First-principles data

PW91 gives Sr2HfZrO6 [Amm2] a computed E_g^dir of 3.936 eV.

PBE0@PBE predicts that HfO8Si2Sn [#119] has a computed E_g^dir of 5.145 eV.

r²SCAN gives ordered Sn0.75Ge0.25O2 [#121] a computed E_g^dir of 1.758 eV.

HSE predicts that PtSbSc [#216] (in the unit cell of ScNiSb) has a computed E_g^dir of 2.325 eV.

HSE06@PBE predicts that BaCs2I6Sn [#83] (biaxially strained by +1% in the (001) plane, cell otherwise fixed) has a computed E_g^dir of 2.224 eV.

r²SCAN gives MgScYO4 [Aem2] (at 3 GPa) a computed E_g^dir of 4.170 eV.

GGA-PBEsol gives Ge6Si5Sn [#5] (uniaxial strain ε = +3% along [010]) a computed E_g^dir of 0.339 eV.

When GaP0.5As0.5 (alloy, F-43m) is measured, the smallest direct gap is 2.04 eV (polycrystal, 1e+17 carriers per cm³, 300 K, electroreflectance). PBE+D3 gives ordered GaP0.5As0.5 [#156] (biaxially strained by -3% in the (10-10) plane) a computed E_g^dir of 0.563 eV.

In experiments on Bi2O3 (β, tetragonal, P-421c), the band gap is 2.58 eV. LDA gives bismuth(III) oxide [#43] a computed E_g^dir of 2.272 eV.

When unstrained GaN (zincblende, F-43m) is measured, the band gap is 3.24 eV (300 K, direct). HSE06@PBE predicts that cubic gallium nitride (biaxially strained by -1.2% in the (110) plane) has a computed E_g^dir of 3.106 eV.

HSE06@PBE predicts that GeN2OSi [#8] (uniaxial strain ε = -1.5% along [100]) has a computed E_g^dir of 4.954 eV.

HSE06@PBE predicts that BaF6Te [#43] (uniaxial strain ε = -1% along [010]) has a computed E_g^dir of 7.161 eV.

PBE0@PBE gives a freestanding sheet of BiSbTe3 (+0.8% in-plane biaxial strain) a computed E_g^dir of 1.938 eV.

HSE06@PBE gives Ga3Al3PAs5 [P3m1] a computed E_g^dir of 1.310 eV.

GGA-PBE gives ordered Mg0.5Zn0.5Cl2 [#141] a computed E_g^dir of 1.610 eV.

PBE+D3(BJ) gives Ga4AsP3 [P-43m] a computed E_g^dir of 1.272 eV.

GW (G0W0@PBE) predicts that AsGa3P2 [#156] (shear strain of +4.5% between the [11-20] and [0001] directions) has a computed E_g^dir of 1.962 eV.

Experimentally, P2SrZn2 (P-3m1) has a smallest direct gap of 1.89 eV (powder, diffuse reflectance). HSE gives P2SrZn2 [#164] a computed E_g^dir of 1.813 eV.

TPSS gives AlAsB3N3 [#25] a computed E_g^dir of 0.903 eV.

HSE gives InN3Y2 [#164] (in the unit cell of Sc2InN3) a computed E_g^dir of 2.799 eV.

LDA gives hexagonal lanthanum oxysulfide (uniaxial [0001] strain of +2.4%, laterally clamped) a computed E_g^dir of 3.133 eV.

In experiments on unstrained Ga2S3 (Cc), the band gap is 3.2 eV. HSE gives gallium(III) sulfide [#167] (biaxially strained by +1.2% in the (0001) plane) a computed E_g^dir of 1.373 eV.

rev-vdW-DF2 gives PtS2Se2Ti [#10] (in the unit cell of ZrPtS2Se2) (remark: doubtful: the gap is so narrow that the bands may be crossed or inverted) a computed E_g^dir of 0.241 eV.

vdW-DF-cx gives In2Ga6Te3Se5 [P3m1] a computed E_g^dir of 0.301 eV.

HSE06@PBE predicts that Mg2CdZn3S6 [P3m1] has a computed E_g^dir of 2.874 eV.

HSE06@PBE predicts that MoS2Te2W [#156] (uniaxial strain ε = -0.8% along [1-100]) has a computed E_g^dir of 1.894 eV.

HSE06@PBE gives LaNa2O4Y [#12] (uniaxial [100] strain of -3%, laterally clamped) a computed E_g^dir of 5.871 eV.

When unstrained BaTiO3 (tetragonal, P4mm) is measured, the smallest direct gap is 3.13 eV (single crystal, 298 K, from k^2 extrapolation, optical absorption edge). r2SCANh gives rhombohedral BaTiO3 [R3m] (+1.6% uniaxial strain along [0001]) a computed E_g^dir of 4.020 eV.

HSE predicts that HfO8Sn3 [#65] (in the unit cell of HfTi3O8) has a computed E_g^dir of 5.171 eV.

As measured, unstrained CuAlS2 (chalcopyrite, I-42d) has a band gap of 3.5 eV. PBE+D3(BJ) gives chalcopyrite CuAlS2 [I-42d] (+4.5% uniaxial strain along [100]) a computed E_g^dir of 1.432 eV.

r2SCAN+rVV10 gives ordered AlSe0.75S0.25 [#156] (biaxially strained by -1.5% in the (0001) plane, cell otherwise fixed) a computed E_g^dir of 2.693 eV.

LDA gives tetragonal Ruddlesden-Popper Hf2O7Sr3 (uniaxial [110] strain of +2.4%, laterally clamped) a computed E_g^dir of 3.624 eV.